Formula & Space group & System & Functional & Remark & Result & measured \\
\hline
PdHf7O16 & Cc & - & r²SCAN & - & ρ$_{calc}$ 9.97 g/cm^3; ΔE vs. competing phases 62 meV/atom; cohesive energy of the solid 7.24 eV/atom & - \\
RhCu$_{3}$H & R3m & - & r²SCAN & - & ρ$_{calc}$ 9.55 g/cm^3; ΔE vs. competing phases 16 meV/atom; cohesive energy of the solid 3.89 eV/atom; N(E$_{F}$) 0.28 per eV per atom & - \\
Ru3Ga2As5 & I-43m & - & r2SCAN+rVV10, with faces that a learned potential relaxed and DFT didn't & - & formation energy of a 5 nm nanoparticle from MLIP-relaxed slabs (no DFT relaxation) -0.153 eV/atom & - \\
LuGa$_{3}$ & P6$_{3}$/mmc & (10-10) surface plane & r²SCAN & - & surface energy γ 1.1 J/m^2 & - \\
Pt$_{2}$AlSi & Pmn2$_{1}$ & - & r²SCAN & - & shear modulus μ 72 GPa; Young's modulus E 190 GPa & - \\
Gd$_{2}$O$_{3}$ & R-3m & - & r²SCAN & - & theoretical smallest valence-to-conduction band separation at the same k-point 3.97 eV & Gd2O3 (C2/m): optical gap = 5.1 eV (roughly, at an unstated temperature, by electron energy-loss spectroscopy, on a thinned polycrystal) \\
kesterite Ag2ZnGeS4 & I-4 & - & r²SCAN & - & atomic volume 21 Å³/atom & - \\
Ba2PdHfO6 & Fm-3m & neutral O vacancy, O-rich & r²SCAN & - & energy of formation 2.7 eV & - \\
Ba$_{4}$La$_{2}$Cu$_{4}$Ta$_{2}$O$_{17}$ & P4/mmm & neutral missing oxygen atom & r²SCAN & - & total magnetic moment change ΔM upon vacancy formation 0.00 μB & - \\
CsCrSe & P4/nmm & - & r2SCAN+rVV10 & - & theoretical band gap E$_{g}$ 0.2 eV & - \\
BiGe7O15F & P1 & (10-1) surface & r²SCAN & may be polar & surface energy γ 0.8 J/m^2 & - \\
Ac$_{3}$Cu$_{4}$Si$_{4}$ & P-4m2 & (111) surface plane & r²SCAN & - & work function φ 3.3 eV & - \\
Zn$_{4}$GeS$_{6}$ & Cc & (001) surface plane & r²SCAN & - & surface energy γ 0.3 J/m^2 & - \\
Al$_{4}$CO$_{4}$ & Cmc2$_{1}$ & (100) surface plane & r2SCAN+rVV10 & - & semilocal ionisation potential IP = E$_{vac}$ − E$_{V}$ 6.74 eV; χ (semilocal DFT) 2.48 eV & - \\
Cu3Ga2IrO6 & C2/m & (13-1) surface & the study of adsorption in HSE06+D4 (starting from r2SCAN's structures) & - & H$_{2}$O adsorption energy (HSE06+D4) -1.42 eV & - \\
K$_{2}$Ge$_{2}$SiO$_{7}$ & P-42$_{1}$m & - & r2SCAN+rVV10 & - & atomic volume 15 Å³/atom & - \\